Within r2SCAN meta-GGA, tetragonal Pb₂Tl₄TmNa in No. 139 is found to have an atomic volume of 27.5 A^3/atom.
Within r2SCAN meta-GGA, W3OsAl2Si6 in P4/mmm is found to have an atomic volume of 13.5 A^3/atom.
Within r2SCAN+rVV10, Sn4OSe3 in Pmn21 is found to have an atomic volume of 24.8 A^3/atom.
Within r2SCAN meta-GGA, K8Sb2S9 in P-3m1 is found to have an atomic volume of 38.3 A^3/atom.
orthorhombic TbNaSiO₄ in No. 62 was studied in r2SCAN meta-GGA, where its atomic volume equals 13.2 A^3/atom.
ferruccite (NaBF₄) was studied in r2SCAN meta-GGA, where its atomic volume equals 11.6 A^3/atom. In experiments on NaBF4 (Cmcm), the volume is 12.11 Å³/atom (diffraction).
Within r2SCAN+rVV10, monoclinic AlI₃ in No. 14 is found to have an atomic volume of 41.0 A^3/atom. In the lab, it shows a volume of 41.17 Å³/atom (diffraction).
Within DFT (PBEsol), SnClF in P4/nmm is found to have an atomic volume of 19.0 A^3/atom. Measurements on SnClF (Pnma) find a volume of 22.59 Å³/atom (diffraction).
Within r2SCAN meta-GGA, spinel MoLi₂O₄ is found to have an atomic volume of 10.6 A^3/atom. Measurements on MoLi2O4 (R-3) find a volume of 13.49 Å³/atom (150 K, diffraction).
Within r2SCAN+rVV10, monoclinic BeZnGe₂N₄ in No. 7 is found to have an atomic volume of 10.2 A^3/atom.
Within r2SCAN+rVV10, LuHg3 in P63/mmc is found to have an atomic volume of 22.0 A^3/atom.
Within r2SCAN meta-GGA, trigonal ZrTl₆Si₂F₁₈ in No. 162 is found to have an atomic volume of 15.9 A^3/atom.
Within r2SCAN+rVV10, TlI-type SnS is found to have an atomic volume of 23.9 A^3/atom. When SnS (Pnma) is measured, the volume is 24.54 Å³/atom (diffraction).
Within r2SCAN meta-GGA, tetragonal Zn₃Li₂SiAs₄ in No. 121 is found to have an atomic volume of 18.8 A^3/atom.
rhombohedral BiAgHo₂O₆ in No. 146 was studied in r2SCAN meta-GGA, where its atomic volume equals 14.6 A^3/atom.
Within r2SCAN+rVV10, CsGe2F7 in P2 is found to have an atomic volume of 18.1 A^3/atom.
cubic BiCdLi in No. 216 was studied in r2SCAN meta-GGA, where its atomic volume equals 26.4 A^3/atom.
LiPd2Cu in R-3m was studied in r2SCAN meta-GGA, where its atomic volume equals 13.6 A^3/atom.
rock-salt BaS was studied in r2SCAN+rVV10, where its atomic volume equals 32.6 A^3/atom. In the lab, it shows a volume of 32.58 Å³/atom (diffraction).
tetragonal Ga₂SrSe₄ in No. 125 was studied in r2SCAN meta-GGA, where its atomic volume equals 27.1 A^3/atom.
Within r2SCAN meta-GGA, LaMgSi2 in I41/amd is found to have an atomic volume of 21.7 A^3/atom.
Within r2SCAN meta-GGA, orthorhombic InBO₃ in No. 58 is found to have an atomic volume of 11.3 A^3/atom. In the lab, InBO3 (R-3c) shows a volume of 10.36 Å³/atom (296 K, diffraction).
Within r2SCAN+rVV10, CsSnBrCl2 in P21/c is found to have an atomic volume of 34.6 A^3/atom.
trigonal Al₄Sb₂O₉ in No. 150 was studied in r2SCAN meta-GGA, where its atomic volume equals 12.7 A^3/atom.